DFT results

| Compound | Space group | System | Method | Volume [Å³ per atom] | measured |
|---|---|---|---|---|---|
| Al$_{2}$Pt$_{3}$Y | Imma | - | r²SCAN | 17 | - |
| I$_{6}$MnSn$_{2}$ | C2/m | - | r²SCAN+U+rVV10 | 36 | - |
| podlesnoite (BaC$_{2}$Ca$_{2}$F$_{2}$O$_{6}$) | - | - | r²SCAN | 13 | volume 13.27 Å³/atom (diffraction) |
| Hf$_{7}$O$_{16}$V | P1 | - | r²SCAN0 | 11 | - |
| AuSbSr | P6$_{3}$/mmc | - | r²SCAN+rVV10 | 28 | volume 27.40 Å³/atom (diffraction) |
| tin ditelluride (SnTe$_{2}$) | P$\bar{3}$m1 | - | rev-vdW-DF2 | 31 | - |
| Li2ZnSnTe4 | I-42m | - | r²SCAN+rVV10 | 31 | - |
| silver aluminate (AgAlO$_{2}$) | Pna2$_{1}$ | - | HSE06 | 13 | volume 12.73 Å³/atom (diffraction) |
| fcc platinum | - | spin-paired calculation | r²SCAN | 15 | Pt (Fm-3m): volume 15.08 Å³/atom (diffraction) |
| CuS$_{4}$Zr$_{2}$ | Fd$\bar{3}$m | - | r²SCAN | 20 | - |
| AgCa$_{7}$O$_{16}$V$_{8}$ | C2 | - | HSE06 | 12 | - |
| B$_{2}$MnO$_{6}$Sn | R$\bar{3}$ | - | HSE06 | 10 | volume 10.15 Å³/atom (diffraction) |
| NO$_{3}$Sr$_{2}$Ta | Immm | - | r²SCAN+rVV10 | 15 | - |
| BaCuO$_{4}$ | P$\bar{1}$ | - | r²SCAN+U | 15 | - |
| antifluorite potassium oxide | - | - | r²SCAN | 21 | volume 22.22 Å³/atom (diffraction) |
| Ag$_{2}$Ga$_{9}$Sr$_{3}$ | Immm | - | r²SCAN | 21 | - |